{"compound": "ScRh₂PtB", "space_group": "P4/mmm", "method": "DFT (LDA)", "density of states within about 0.2 eV of the Fermi level [states/eV per atom]": 0.059}
{"compound": "Ir₂PtAl₃", "space_group": "P4/mmm", "system": "in the Co₂PtAl₃ lattice", "method": "TPSS", "density of states within about 0.2 eV of the Fermi level [states/eV per atom]": 0.190}
{"compound": "V₅Pb", "space_group": "Cmmm", "method": "DFT-PBEsol", "density of states within about 0.2 eV of the Fermi level [states/eV per atom]": 0.922, "shear modulus (Hill average) [GPa]": 71.98, "Young's modulus (Hill average) [GPa]": 189.6, "Poisson's ratio (Hill average)": 0.317, "longitudinal speed of sound in a polycrystal [km/s]": 5.525, "transverse speed of sound in a polycrystal [km/s]": 2.860}
{"compound": "Ru₂Ni", "space_group": "C2/m", "method": "DFT-PBEsol", "density of states within about 0.2 eV of the Fermi level [states/eV per atom]": 1.312}
{"compound": "Zr₅N₄", "space_group": "R3̄m", "method": "DFT-r2SCAN", "density of states within about 0.2 eV of the Fermi level [states/eV per atom]": 0.476}
{"compound": "TaPt2Pd", "space_group": "Pmmn", "system": "-0.8% biaxial strain in the (001) plane", "method": "MS-B86bl", "density of states within about 0.2 eV of the Fermi level [states/eV per atom]": 0.425}
{"compound": "Cd₂LaNi", "space_group": "Cmcm", "method": "DFT-HSE06", "density of states within about 0.2 eV of the Fermi level [states/eV per atom]": 0.356}
{"compound": "TaCu5", "space_group": "C2/m", "method": "DFT-r2SCAN", "density of states within about 0.2 eV of the Fermi level [states/eV per atom]": 0.361}
{"compound": "Cr2Ta2C3", "space_group": "C2/m", "method": "HSE03", "density of states within about 0.2 eV of the Fermi level [states/eV per atom]": 0.322}
{"compound": "hexagonal FeGe", "space_group": "P6/mmm", "system": "+2.4% uniaxial strain along [11-20], other dimensions held", "method": "DFT-r2SCAN", "density of states within about 0.2 eV of the Fermi level [states/eV per atom]": 0.514, "spin polarisation near the Fermi level [%]": 0.89, "largest spin moment on one atom [μB]": 2.433, "experimental value": "unstrained FeGe (hexagonal, P6/mmm): ordered moment 1.7 μB (for Fe, neutron diffraction)"}
{"compound": "RuH3", "space_group": "Pm-3m", "method": "rSCAN", "density of states within about 0.2 eV of the Fermi level [states/eV per atom]": 0.340, "mean Fermi velocity [10⁵ m/s]": 5.897}
{"compound": "Pd₃InSn₂", "space_group": "P6̄m2", "system": "at 3 gigapascals", "method": "DFT (LDA)", "density of states within about 0.2 eV of the Fermi level [states/eV per atom]": 0.479}
{"compound": "TiNi₄Au", "space_group": "F4̄3m", "system": "at 10 gigapascals", "method": "WC", "density of states within about 0.2 eV of the Fermi level [states/eV per atom]": 0.622}
{"compound": "TiPt₃Au₂", "space_group": "Cmmm", "method": "DFT (LDA)", "density of states within about 0.2 eV of the Fermi level [states/eV per atom]": 0.471}
{"compound": "SbAlB₂P₄", "space_group": "P3m1", "method": "DFT-r2SCAN", "density of states within about 0.2 eV of the Fermi level [states/eV per atom]": 0.212}
{"compound": "Ti3Ru", "space_group": "Fm-3m", "system": "at 2.5 GPa", "method": "DFT-r2SCAN", "density of states within about 0.2 eV of the Fermi level [states/eV per atom]": 0.697, "mean Fermi velocity [10⁵ m/s]": 4.200, "spin polarisation near the Fermi level [%]": 1.60, "largest spin moment on one atom [μB]": 1.232}
{"compound": "ordered Ba₀.₅Ca₀.₅Ta₀.₅Nb₀.₅O₃", "space_group": "F4̄3m", "method": "DFT-PBEsol", "density of states within about 0.2 eV of the Fermi level [states/eV per atom]": 0.254}
{"compound": "CeSi2", "space_group": "I41/amd", "method": "DFT-HSE06", "density of states within about 0.2 eV of the Fermi level [states/eV per atom]": 0.930}
{"compound": "BaAuGa₂", "space_group": "Cmcm", "method": "DFT-HSE06", "density of states within about 0.2 eV of the Fermi level [states/eV per atom]": 0.412, "shear modulus (Hill average) [GPa]": 22.29, "Young's modulus (Hill average) [GPa]": 57.96, "Poisson's ratio (Hill average)": 0.300, "longitudinal speed of sound in a polycrystal [km/s]": 3.154, "transverse speed of sound in a polycrystal [km/s]": 1.686}
{"compound": "WNi₄Al₃", "space_group": "I4/mmm", "system": "ε_[001] = +2%, uniaxial", "method": "mBEEF", "density of states within about 0.2 eV of the Fermi level [states/eV per atom]": 0.536}
{"compound": "Zr₄InSiC₂", "space_group": "P6̄m2", "method": "HSE03", "density of states within about 0.2 eV of the Fermi level [states/eV per atom]": 0.334}
{"compound": "Ti₂Ni₂Zn₃", "space_group": "C2/m", "method": "vdW-DF-cx", "density of states within about 0.2 eV of the Fermi level [states/eV per atom]": 0.644}
{"compound": "MgPd₃Cu₂", "space_group": "P3̄m1", "system": "(101̄0) in-plane biaxial strain of +4.5%", "method": "rSCAN", "remark": "doubtful: the k-mesh, or the interpolation on it, may be too coarse", "density of states within about 0.2 eV of the Fermi level [states/eV per atom]": 0.224}
{"compound": "L10 NiPt", "space_group": "P4/mmm", "method": "DFT-HSE06", "density of states within about 0.2 eV of the Fermi level [states/eV per atom]": 0.363, "spin polarisation near the Fermi level [%]": -39.48, "largest spin moment on one atom [μB]": 1.290, "experimental value": "Ni0.5Pt0.5 (alloy, Fm-3m): ordered moment 0.28 μB (for Ni, magnetic diffuse neutron scattering)"}
{"compound": "LaY₂RhPd₂In₃", "space_group": "Amm2", "method": "LAK", "density of states within about 0.2 eV of the Fermi level [states/eV per atom]": 0.723}
{"compound": "In₃BN₂P₂", "space_group": "P3m1", "method": "DFT-PBEsol", "density of states within about 0.2 eV of the Fermi level [states/eV per atom]": 0.108}
{"compound": "FeCd₂Al₃Ga₃", "space_group": "P6̄2m", "method": "DFT-r2SCAN", "density of states within about 0.2 eV of the Fermi level [states/eV per atom]": 0.482, "spin polarisation near the Fermi level [%]": -41.10, "largest spin moment on one atom [μB]": 1.500}
{"compound": "B2 MnPd", "space_group": "Pm3̄m", "system": "(001) in-plane biaxial strain of +2.4%", "method": "DFT-r2SCAN", "remark": "not the ground state", "density of states within about 0.2 eV of the Fermi level [states/eV per atom]": 0.371, "mean Fermi velocity [10⁵ m/s]": 6.855, "spin polarisation near the Fermi level [%]": -32.68, "largest spin moment on one atom [μB]": 4.241, "orbital moment of the most magnetic element [μB]": 0.000, "mean in-plane stress, positive in tension [GPa]": 1.201, "experimental value": "unstrained MnPd (CuAuI type, P4/mmm): ordered moment 4.4 μB (for Mn, 298 K, neutron diffraction)"}
{"compound": "ordered Ge₀.₇₅Sn₀.₂₅C", "space_group": "Pm", "method": "DFT-PBEsol", "density of states within about 0.2 eV of the Fermi level [states/eV per atom]": 0.274}
{"compound": "VHg", "space_group": "P2₁/m", "system": "in the VAu lattice", "method": "DFT-PBEsol", "remark": "doubtful", "density of states within about 0.2 eV of the Fermi level [states/eV per atom]": 0.910, "mean Fermi velocity [10⁵ m/s]": 2.913}
{"compound": "PtCu₃Al₆", "space_group": "P3m1", "system": "(0001) biaxial strain, ε_∥ = +2.4%, ε_⊥ = 0", "method": "DFT-PBEsol", "density of states within about 0.2 eV of the Fermi level [states/eV per atom]": 0.288, "energy relative to the unstrained cell [meV/atom]": 14.34, "mean in-plane stress, positive in tension [GPa]": 6.016}
{"compound": "NdZnIn₃", "space_group": "I4mm", "method": "mBEEF", "density of states within about 0.2 eV of the Fermi level [states/eV per atom]": 1.105, "spin polarisation near the Fermi level [%]": 77.95, "largest spin moment on one atom [μB]": 3.189}